According to rVV10, WHfSe3Te (space group P3m1, no. 156) (remark: without LO-TO splitting) has a highest optical phonon frequency at Γ of 267 cm⁻¹.
At the rVV10 level, W3SnSe4Te4 (space group Pmm2, no. 25) (remark: without LO-TO splitting) shows a highest optical phonon frequency at Γ of 243 cm⁻¹.
According to r²SCAN, RuCuBi2O6 (space group R3) (at 4 GPa) (remark: not the ground state; doubtful; without LO-TO splitting) has a highest optical phonon frequency at Γ of 604 cm⁻¹.
At the LDA level, InGa3P2Sb2 (space group R3m, no. 160) (remark: without LO-TO splitting) shows a highest optical phonon frequency at Γ of 361 cm⁻¹.
At the MACE-MPA-0 (machine-learned potential) level, Ti6Si2C (space group P-62m) (remark: without LO-TO splitting) shows a highest optical phonon frequency at Γ of 320 cm⁻¹.
According to r²SCAN, In2Ga2NSb3 (space group P3m1) (+3.6% shear strain between [11-20] and [0001]) (remark: without LO-TO splitting) has a highest optical phonon frequency at Γ of 508 cm⁻¹.
According to MACE-MPA-0 (machine-learned potential), Li2TiCrS4 (space group P2/m, no. 10) (remark: without LO-TO splitting) has a highest optical phonon frequency at Γ of 303 cm⁻¹.
According to r²SCAN, Cs5AuBr4 (space group I4/mmm, no. 139) (remark: without LO-TO splitting) has a highest optical phonon frequency at Γ of 92 cm⁻¹.
According to r²SCAN, Rb2HfCl2Br4 (space group C2/m, no. 12) (remark: without LO-TO splitting) has a highest optical phonon frequency at Γ of 296 cm⁻¹.
According to GGA-PBEsol, Al6N2P2SbAs (space group P1, no. 1) (remark: without LO-TO splitting) has a highest optical phonon frequency at Γ of 662 cm⁻¹.
Experimentally, ZnTe (zinc blende, F-43m) at ambient pressure has a highest zone-centre phonon of 177 cm⁻¹ (single crystal, 300 K, off-resonance Raman). According to r²SCAN, ZnTe (space group P63mc) (at 4 GPa) (remark: without LO-TO splitting) has a highest optical phonon frequency at Γ of 218 cm⁻¹.
As measured, unstrained ZrC (Fm-3m) has a zone-centre TO phonon of 434 cm⁻¹ (zone-centre optical mode, TO and LO not distinguished). According to PET-OMAD-S (machine-learned potential), rock-salt ZrC (space group Fm-3m) (-1.5% biaxial strain in the (110) plane) (remark: without LO-TO splitting) has a highest optical phonon frequency at Γ of 453 cm⁻¹.